Calculated properties

LiBiO3 (space group R-3c), (11-20) surface, 10.9 Å film by r2SCAN meta-GGA -> ionisation energy 7.7 eV
GaAlN2 (space group Cm), (010) surface, 6.3 Å film by DFT (PBE) -> E_vac − E_CBM 3.6 eV
ordered GaP0.4As0.6 (space group #8), neutral As monovacancy (site 2 of 3), calculated in a cell of 30 atoms by DFT (PBE) (remark: doubtful) -> net magnetic moment of the simulation cell (spin only) 0.108 μ_B, maximum atom-resolved spin moment 0.015 μ_B
indium aluminum antimonide (In2AlSb3) (space group #119), (100) surface plane, d_slab = 4.6 Å by r2SCAN meta-GGA -> E_vac − E_CBM 3.7 eV
CSi7 (space group #38), neutral antisite Si on the C sublattice, 32-atom cell, Si-rich growth conditions by PET-OMat-S (machine-learned potential) -> defect formation enthalpy ΔHf 0.0 eV
HfZrN2 (space group P-6m2) by PET-OMat-S (machine-learned potential) -> B0 237 GPa
ordered Si0.5Ge0.5 (space group #51), neutral antisite Ge on the Si sublattice, +3% biaxial strain in the (010) plane (cubic {110}), 32-atom supercell by HSE06 hybrid DFT -> calculated max. energy gap near EF 0.431 eV, calculated HOMO-LUMO energy gap ΔEHL 0.431 eV; vs experiment: Si0.5Ge0.5 (alloy, amorphous): optical gap = 1.45 eV (film, hydrogenated a-Si,Ge:H, about 50 at.% Ge, glow discharge, Tauc plot)
La2Si3N4O3 (space group P-421m), (100) surface, 3.9 Å film by r2SCAN meta-GGA -> ionisation energy 4.7 eV
Al2AsGaP2 (space group #156), (11-20) surface plane, d_slab = 5.9 Å by PW91 (remark: doubtful: it includes the strain energy of another functional's geometry) -> γ_surf 0.8 J/m2
NiTeSe (space group P3m1), (11-20) surface, 7.4 Å film by revPBE -> mean density of states in a window of roughly ±0.2 eV centred on EF 0.690 states/eV per atom
gallium phosphide (GaP), Sn-for-Ga substitution, substituted fraction x = 1/16 by DFT (PBEsol) -> calculated max. energy gap near EF 1.315 eV, calculated HOMO-LUMO energy gap ΔEHL 0.000 eV; vs experiment: undoped GaP (F-43m): band gap = 2.26 eV (300 K)
CdMgSSe (space group #25), N-for-S substitution, substituted fraction x = 1/8 by r2SCAN meta-GGA -> a-axis length 4.081 Å, lattice constant b 4.159 Å, unit-cell edge length c 5.867 Å, average distance from the impurity site to the 4 nearest atoms 2.099 Å, per-atom volume change ΔV/V0 -3.113 %
B2 AlRu (space group #221) by PET-OMAD-S (machine-learned potential) -> volume per atom 13 Å³ per atom; vs experiment: volume = 13.39 Å³/atom (diffraction)
Cs2I6Sn double perovskite by PBE0@PBE -> calculated minimum direct band gap 1.698 eV
zincblende AlN, (110) surface plane, d_slab = 20.1 Å by HSE06@PBE -> calculated minimum direct band gap 4.179 eV; vs experiment: AlN (F-43m): smallest direct gap = 5.93 eV (film, spectroscopic ellipsometry)
B3In2N5 (space group #44) by DFT (PBEsol) -> B0 243 GPa
Cd2SSe (space group R-3m), (11-20) surface, 4.0 Å film by PET-OMat-S (machine-learned potential) -> γ_surf 0.3 J/m2
yttrium scandium indium nitride (Y3Sc2InN6) (space group #10) by r2SCAN meta-GGA -> a-axis length 5.811 Å, lattice constant b 3.362 Å, unit-cell edge length c 8.209 Å
cadmium tin antimonide (CdSnSb2) (space group #160) by DFT (PBE) (remark: doubtful: it includes the strain energy of another functional's geometry) -> E_form 0.0 eV/atom
perovskite CaMnO3 (space group #62), (100) surface plane, d_slab = 5.3 Å by DFT-LDA (remark: not the ground state) -> magnetic moment per atom 0.6 μB/atom
barium lanthanum gallium oxide (BaLaGaO4) (space group #107), (100) surface plane, d_slab = 7.9 Å by optB88-vdW -> ionisation energy 4.4 eV
ordered Hg0.5Zn0.5Te (space group #115) by revPBE -> calculated HOMO-LUMO energy gap ΔEHL 0.015 eV
Ti-Ag compound Ti3Ag (space group #194), neutral Ti self-interstitial, calculated in a cell of 24 atoms by DFT (PBEsol) -> maximum host-atom displacement 1.865 Å
ordered Mg0.5Zn0.5O (space group #115), Ga-for-Zn substitution, dopant: Ga, 25% by DFT (PBEsol) -> a-axis length 3.262 Å, unit-cell edge length c 4.527 Å, average distance from the impurity site to the 4 nearest atoms 1.916 Å, per-atom volume change ΔV/V0 1.865 %